Simulation summary

Crystal; Symmetry; Case; measured; Method; Remark; Result
Y4CN; Imma, No. 74; (110) facet, 7.5 Å slab; -; DFT-PBEsol; -; computed band gap 0.0 eV
SrPd2GeP; I4mm; Pt substituting for Pd, 1 in 10; -; DFT-r2SCAN; -; N(E) within ~0.4 eV of EF 0.453 states/eV per atom
CoPTe; P213, No. 198; (001) facet, 11.5 Å slab; -; WC; -; E_vac − E_VBM 4.8 eV
HfPd5Cu2; I4/mmm, No. 139; -; -; N12; -; N(E) within ~0.2 eV of EF 0.259 states/eV per atom
TiCoNi2Si2; P21/m, No. 11; -; -; DFT-PBEsol; -; volume per atom 12 Å³ per atom
Cu2HgGeSTe3; Cm, No. 8; -; -; DFT-HSE06; doubtful; computed band gap 0.4 eV
V3W6Cr2; C2/m, No. 12; -; -; r2SCAN+rVV10; -; N(E) within ~0.4 eV of EF 0.519 states/eV per atom
In3Ga2Al3N8; Cmm2; Zn substituting for Ga (site 2 of 2), 1 in 4; -; SCAN0; -; "computed widest band gap in the vicinity of the Fermi level 1.335 eV; computed E_LUMO − E_HOMO 0.000 eV; total spin magnetic moment of the cell 1 μ_B; maximum spin magnetic moment on a single atom 0.221 μ_B"
Hf4AuZnC2; P-6m2, No. 187; (11-20) facet, 4.9 Å slab; -; DFT-r2SCAN; -; workfunction 3.5 eV
Ti7TaC4; R3m, No. 160; point defect Nb_Ta, 1 in every 4 substituted; -; r2SCAN+rVV10; -; N(E) within ~0.4 eV of EF 0.539 states/eV per atom
D024 ZrPd3; P63/mmc, No. 194; (0001) facet, 20.7 Å slab; -; DFT-PBEsol; -; computed band gap 0.0 eV
Y6Al2C; -; (111) film, about 11 Å thick (on the ordered crystal's own axes), with Ga for the outermost Al; -; DFT-HSE06; doubtful: this k-mesh is coarse for a metal; workfunction 3.5 eV
CuBS2; I-42d; Ag substituting for Cu, 1 in 10; undoped CuBS2 (I-42d): band gap = 3.61 eV (powder, UV-Vis diffuse reflectance); DFT-HSE06; -; "computed widest band gap in the vicinity of the Fermi level 2.776 eV; computed E_LUMO − E_HOMO 2.776 eV"
chalcopyrite magnesium silicon phosphide; -; point defect Ir_Mg, 1 in every 10 substituted; -; DFT-r2SCAN; -; substitutional energy 2.2 eV
La2Cu3Ga4Al; P-4m2, No. 115; point defect V_Ga^{0} (site 2 of 3), relative to the pure elements, supercell of 30 atoms; -; DFT-HSE06; doubtful: it includes the strain energy of another functional's geometry; formation energy E_f 2.0 eV
Hf3Zr4TiN8; R-3m, No. 166; point defect B_N (next to 3 Hf and 3 Zr), 1 in every 16 substituted; -; DFT-HSE06; -; substitutional energy 2.2 eV